Computed values

Task: estimate the MACE-MPA-0 (machine-learned potential) result for Cr2Te3 in R-3.
Answer: lowest zone-center optical phonon frequency (negative if imaginary) 77.22 cm⁻¹

Task: estimate the GFN1-xTB (tight binding) result for SiGe in P3m1 (at 4 GPa).
Answer: lowest zone-center optical phonon frequency (negative if imaginary) 41.65 cm⁻¹

Q: What does SevenNet-l3i5 (machine-learned potential) give for SiGe3 in P-4m2 (+3.6% biaxial strain in the (001) plane)?
A: The lowest zone-center optical phonon frequency (negative if imaginary) is 103.0 cm⁻¹.

Task: estimate the r2SCAN result for GaAlN2 in Pmc21.
Answer: lowest zone-center optical phonon frequency (negative if imaginary) 147.5 cm⁻¹, mean clamped-ion dielectric constant 4.755 and directionally averaged long-wavelength refractive index 2.180
When Al0.5Ga0.5N (alloy, P63mc) is measured, the electronic permittivity is 4.4 (film, in the basal plane, infrared ellipsometry).

Q: What does SevenNet-l3i5+D3(BJ) (machine-learned potential) give for LuYTa2O8 in C2?
A: The lowest zone-center optical phonon frequency (negative if imaginary) is 101.6 cm⁻¹.

Task: estimate the PBE result for Ga2AlN3 in P-3m1 (under 3 GPa pressure).
Answer: lowest zone-center optical phonon frequency (negative if imaginary) 136.8 cm⁻¹

Q: What does PET-OMAD-S (machine-learned potential) give for NbTa2CN2 in P-6m2?
A: The lowest zone-center optical phonon frequency (negative if imaginary) is 116.9 cm⁻¹.

Q: What does SevenNet-l3i5 (machine-learned potential) give for PbAl2ZrO6 in I-42m?
A: The lowest zone-center optical phonon frequency (negative if imaginary) is -209.5 cm⁻¹.

Task: estimate the r2SCAN result for elpasolite Cs2LiYCl6 in Fm-3m (-1% uniaxial strain along [110]).
Answer: lowest zone-center optical phonon frequency (negative if imaginary) 48.04 cm⁻¹, mean clamped-ion dielectric constant 2.817 and directionally averaged long-wavelength refractive index 1.678
As measured, unstrained Cs2LiYCl6 (Fm-3m) has a refractive index of 1.81 (at 305 nm).

Q: What does PET-OMat-S (machine-learned potential) give for Ga6N5P in P3m1?
A: The lowest zone-center optical phonon frequency (negative if imaginary) is 60.98 cm⁻¹.

Q: What does PBE give for cubic PbF2 (+4.5% shear deformation between [110] and [001])?
A: The lowest zone-center optical phonon frequency (negative if imaginary) is 82.93 cm⁻¹, the mean clamped-ion dielectric constant is 3.292 and the directionally averaged long-wavelength refractive index is 1.815.
Measurements on unstrained PbF2 (fluorite, Fm-3m) find an electronic permittivity of 2.9 (approximate value). Measurements on unstrained PbF2 (β, Fm-3m) find a refractive index of 1.7663 (at 589.593 nm, 291.65 K).

Task: estimate the PET-OMat-S (machine-learned potential) result for ScBN2 in P3m1.
Answer: lowest zone-center optical phonon frequency (negative if imaginary) -59.76 cm⁻¹

Task: estimate the LDA result for NaAlSi in P4/nmm ((001) in-plane biaxial strain of +1.5%).
Answer: lowest zone-center optical phonon frequency (negative if imaginary) 116.1 cm⁻¹

Task: estimate the PBEsol result for SrBiSbO6 in P312.
Answer: lowest zone-center optical phonon frequency (negative if imaginary) 106.5 cm⁻¹, mean clamped-ion dielectric constant 4.007 and directionally averaged long-wavelength refractive index 2.002

Task: estimate the SevenNet-0 (machine-learned potential) result for BaSrNb2O6 in Fm-3m.
Answer: lowest zone-center optical phonon frequency (negative if imaginary) 63.60 cm⁻¹

Task: estimate the PBE result for ordered Ge1.5Sn1.5N4 in P-6.
Answer: lowest zone-center optical phonon frequency (negative if imaginary) -73.82 cm⁻¹

Task: estimate the GFN1-xTB (tight binding) result for a freestanding sheet of MoS2 (uniaxially strained in-plane by +1.6%, normal to a shortest lattice vector, remaining dimensions unchanged).
Answer: lowest zone-center optical phonon frequency (negative if imaginary) 236.2 cm⁻¹

Q: What does PET-OMat-S (machine-learned potential) give for HfVN2 in P-6?
A: The lowest zone-center optical phonon frequency (negative if imaginary) is 126.2 cm⁻¹.

Task: estimate the PBE result for hcp Al ((0001) in-plane biaxial strain of +1%).
Answer: lowest zone-center optical phonon frequency (negative if imaginary) 137.8 cm⁻¹

Q: What does PBE give for SnTeO4 in Cmmm?
A: The lowest zone-center optical phonon frequency (negative if imaginary) is -83.65 cm⁻¹, the mean clamped-ion dielectric constant is 7.113 and the directionally averaged long-wavelength refractive index is 2.667.

Task: estimate the PET-OMat-S (machine-learned potential) result for Pt2Ni3Cu5 in C2/m.
Answer: lowest zone-center optical phonon frequency (negative if imaginary) 78.56 cm⁻¹

Task: estimate the LDA result for ordered NiP0.5As0.5 in P-6m2.
Answer: lowest zone-center optical phonon frequency (negative if imaginary) 116.6 cm⁻¹

Task: estimate the SevenNet-l3i5+D3(BJ) (machine-learned potential) result for Ge2CO2 in I-4m2 (+1% biaxial strain in the (001) plane) (remark: doubtful: it relaxed to a cell whose proportions differ from the given one's by over 8%).
Answer: lowest zone-center optical phonon frequency (negative if imaginary) 145.3 cm⁻¹

Task: estimate the PBE result for CsAuAgCl3 in Ama2.
Answer: lowest zone-center optical phonon frequency (negative if imaginary) 16.08 cm⁻¹ and mean clamped-ion dielectric constant 3.033